Calculated properties

zincblende BeSe [F-43m, no. 216] by DFT-r2SCAN → r2SCAN-calculated ε_inf 5.57; vs measured: electronic permittivity = 6.1
CaAl2P2 [P63/mmc, no. 194] by AMSET without the carriers' screening of phonons (r2SCAN's bands fitted to HSE06's, with spin-orbit coupling) → AMSET electron drift mobility at T = 600 K 56 cm2/V·s, maximum n-type power factor at 600 K (AMSET) 38.2 μW/(cm K²), S (AMSET, ne = 10¹⁹ cm⁻³, T = 600 K) -419 uV/K, zT_max (n-type, 600 K, assumed κ_lat) 1.13, electron drift mobility along the second-best axis at T = 600 K from AMSET 81 cm2/V·s, intrinsic electron–polar-phonon scattering rate at 600 K 75.6 per ps
LaAg2Sb2 [Cmcm, no. 63], (1 5 0) face by r2SCAN+rVV10 → work function Φ 3.92 eV
Ti4Co7Ge6 [Im-3m, no. 229] by DFT-r2SCAN → shear modulus 107 GPa, elastic modulus 267 GPa
Ba2PrInSe5 [Cmc21, no. 36] by r2SCAN+rVV10 (remark: 4f moments left out) → magnetization M 0.00 μ_B/atom
Ga3Te4 [P-43m, no. 215] by r2SCAN+rVV10 → magnetization M 0.00 μ_B/atom
Rb2SbF5 [Cmcm, no. 63], gap: HSE06, wavelength: 589, thickness: 500 by r2SCAN with independent particles and HSE06's gap, at long wavelengths → static refractive index in the independent-particle approximation 1.53, Δn(ω→0) in the IPA 0.052
Fe7Ni5 [Cmmm, no. 65], (0 4 1) face by DFT-r2SCAN → surface formation energy 2.45 J m-2
Cu2HgIn2S5 [C2221] by DFT-HSE06 → magnetization M 0.00 μ_B/atom
zinc-blende AlAs [F-43m] by DD-RSH-CAM with spin-orbit coupling → computed energy band gap 2.15 eV; vs measured: band gap = 2.2 eV (zinc blende, 300 K)
chalcopyrite-type BeSiP2, (1 0 1) face by r2SCAN+rVV10 → surface formation energy 1.44 J m-2
PoO2 [Fm-3m, no. 225] by DFT-r2SCAN → magnetization M 0.00 μ_B/atom
Mg2ZnTe3 [Cc, no. 9], wavelength: 355, thickness: 2000, diameter: 80, bias: 5, gap: HSE06, bands: semilocal, shift: 0.58 by a photodiode's simulation (drift-diffusion from r2SCAN+rVV10 and HSE06, with an input set by hand) (remark: with an input set by hand) → photodiode 3 dB bandwidth 9.85 GHz, QE at 355 nm 100 %, efficiency-bandwidth product 9.82 GHz, saturation photocurrent density 811.4 A/cm²
La5Zr3N8 [R-3m, no. 166] by DFT-r2SCAN → r2SCAN electron-phonon resistivity at 300 K in the lowest-resistivity direction, including any SOC correction 36.77 μΩ cm
PbTi2O6 [Pbcn, no. 60], (0 2 1) face by DFT-r2SCAN → surface formation energy 1.09 J m-2
PrIrIn2 [Cmcm, no. 63], (0 1 0) face by DFT-r2SCAN → surface formation energy 0.92 J m-2
Ti5O [C2/c], (20-1) surface by DFT-r2SCAN → work function Φ 4.45 eV
RbGa3 [I-4m2] by r2SCAN+rVV10 → K0 40 GPa
SmFe2Ge2 [I4/mmm] by DFT-r2SCAN → density 7.88 g/cc, energy relative to the most stable decomposition products -12 meV/atom, density of states at the Fermi energy 0.36 per eV per atom
Ba3ThTe7 [Imm2, no. 44] by DFT-HSE06 → computed direct gap Eg^dir 0.75 eV
TaVB4 [P6/mmm, no. 191] by DFT-r2SCAN → volume 8.5 Å^3/atom
Y3ScO6 [R-3, no. 148] by r2SCAN+rVV10 → phononic thermal conductivity κph parallel to the crystallographic a axis at 300 K from the BTE at the r2SCAN level 13.96 W/m·K, lattice thermal conductivity along the b axis at 300 K (BTE, r2SCAN) 13.96 W/m·K, κph ∥ c (300 K, BTE, r2SCAN) 12.42 W/m·K, phonon MFP at 50% of cumulative κL at 300 K from the Boltzmann transport equation with r2SCAN 101.5 nm, κL (avg., isotopically pure, 300 K, r2SCAN-BTE) 13.45 W/m·K, r2SCAN BTE 4ph share of heat-carrying phonon scattering at T = 300 K 2.0 %
Y8TiN6 [R-3] by DFT-PBEsol → ΔEf -1.42 eV per atom
Y4GaGe3 [Pmm2] by DFT-r2SCAN → shear modulus 60 GPa, elastic modulus 145 GPa
La2NBr2F [Ibam, no. 72], (0 1 0) face by r2SCAN+rVV10 → E_vac − E_VBM 6.32 eV
MgHfN2 [R-3m, no. 166], temperature: 300 by Boltzmann equation in r2SCAN+rVV10 → r²SCAN+rVV10 κl,avg at T = 300 K 20.1 W/m·K, r2SCAN BTE phonon thermal conductivity κph in the direction of poorest heat conduction at 300 K 13.50 W/m·K, κL anisotropy (max/min) at 300 K from the r²SCAN phonon BTE 1.73, mean ratio of phonon line width to phonon frequency at 300 K (DFT-BTE, r2SCAN) 1.80 %, fractional contribution of intermode tunnelling to κph at T = 300 K from the phonon Boltzmann equation in r2SCAN 1.00 %
Zr2Se2S [C2/m] by DFT-r2SCAN → computed energy band gap 0.00 eV
CdGaSbTe [R3m, no. 160], (11-20) face by r2SCAN+rVV10 → E_vac − E_VBM 5.11 eV
Sr7In3N2 [Cmmm, no. 65], (1 0 0) face by DFT-PBEsol → surface formation energy 0.58 J m-2
W2N [P63/mmc, no. 194], (10-10) face by DFT-r2SCAN → surface formation energy 3.04 J m-2
V2Mn3Ga [Cmmm, no. 65] by DFT-r2SCAN → ΔEf -0.28 eV per atom
ZnAl3 [Pm-3m, no. 221], (1 1 1) face by DFT-r2SCAN → surface formation energy 0.83 J m-2